Simulation summary

crystal & symmetry & case & theory & remark & result & observed \\
\hline
Y2S3 & C2/m & - & GGA-PBEsol & - & volume 25.0 Å³ per atom & Y2S3 (P21/m): volume = 23.57 Å³/atom (293 K, diffraction) \\
TaPt$_6$Sn & P4/mmm & - & LDA & doubtful: it includes the strain energy of another functional's geometry & formation energy per atom -0.54 eV/atom & - \\
CuInSb & P3m1 & - & OFR2 & - & volume 22.0 Å³ per atom & - \\
AgAsSe & P$\bar{3}$m1 & on the lattice of CuAsSe & r²SCAN+D3(BJ) & - & average DOS within approximately ±0.2 eV of the Fermi level 0.334 states/eV per atom & - \\